First-principles data

Zn3BeTe4 (space group No. 215) | r²SCAN's bands and phonons, by Fröhlich's formula | larger of the electron and hole Fröhlich coupling constants, using r2SCAN phonons: 0.5
Sb2Br9 (space group P-3m1) | r²SCAN+rVV10 | plasma frequency along the a axis: 1.85 eV | ωp,b: 1.85 eV | plasma energy along the c direction: 0.75 eV | largest principal value of the plasma frequency tensor: 1.85 eV
ZnBe2Te3 (space group No. 9) | AMSET without the carriers' screening of phonons (r²SCAN's bands fitted to HSE06's, with spin-orbit coupling) | hole mobility at 900 K (AMSET): 35 cm²/Vs | (S²σ)_max for hole doping (AMSET, T = 900 K): 20.3 μW/(cm K²) | p-type Seebeck coefficient S (10¹⁹ cm⁻³, 900 K, AMSET): 405 uV/K | dimensionless figure of merit at 900 K, optimized over hole concentration, for an assumed phonon thermal conductivity: 1.01 | hole mobility μh at 900 K along the second-highest-mobility axis (AMSET): 34 cm²/Vs | 1/τ_POP (holes, pure crystal, 900 K): 95.2 per ps
Y3BeGe2 (space group No. 62) | r²SCAN+rVV10 | crystallographic density Dx: 5.33 g cm⁻³ | decomposition energy (negative if stable): 43 meV per atom | crystal binding energy relative to isolated atoms: 4.98 eV/atom | total DOS at the Fermi energy: 0.28 per eV per atom
MgBeGe2As4 (space group No. 82) | r²SCAN+rVV10 | atomic volume: 22.0 A^3/atom
TbAuBi2 (space group No. 129) | DFT-r2SCAN | enthalpy of formation: -0.57 eV/atom
dolomite-type BaTi(BO3)2 (space group R-3) | DFT-r2SCAN | crystallographic density Dx: 4.18 g cm⁻³ | decomposition energy (negative if stable): -8 meV per atom | crystal binding energy relative to isolated atoms: 6.67 eV/atom
Nb4Cu3 (space group No. 191) | DFT-r2SCAN | atomic volume: 15.2 A^3/atom
ZnTiF6 (space group R-3) | DFT-HSE06 | computed band gap Eg: 6.55 eV
Ba2YTaO6 (space group No. 87) | DFT-r2SCAN | crystallographic density Dx: 7.04 g cm⁻³ | decomposition energy (negative if stable): -86 meV per atom | crystal binding energy relative to isolated atoms: 6.78 eV/atom
Ba3GaN3 (space group P63/m) | AMSET without the carriers' screening of phonons (r²SCAN's bands fitted to HSE06's, with spin-orbit coupling) | relative contribution of polar optical phonons to hole scattering in the pure crystal at 900 K: 98 % | p-type power factor anisotropy at 900 K (AMSET, best-axis peak over worst-axis value at the same doping): 14.3 | peak thermoelectric power factor (PF) for holes along the most favorable axis calculated with AMSET at 900 K: 17.7 μW/(cm K²) | AMSET-predicted p-type electrical conductivity at a carrier density of 10¹⁹ cm⁻³ and T = 900 K: 3 S/cm | hole mobility at p = 10¹⁹ cm⁻³ and 900 K (AMSET): 2 cm²/Vs
Mg2CdSeS2 (space group Cmc21) | DFT-HSE06 | computed direct gap Eg^dir: 3.44 eV | computed SOC-corrected band gap: 3.36 eV
zircon-type TbVO4 | DFT-r2SCAN | K0: 143 GPa [measured: bulk modulus 122 GPa (zircon, powder, 300 K, high-pressure synchrotron XRD)]
LaNi4Cu(11-20) surface (space group No. 187) | DFT-r2SCAN | surface energy per unit area: 1.79 J/m²
Y5BeS4(310) surface (space group No. 87) | DFT-r2SCAN | workfunction: 2.87 eV
TlScMo2O8 (space group No. 164) | DFT-HSE06 | computed direct gap Eg^dir: 4.61 eV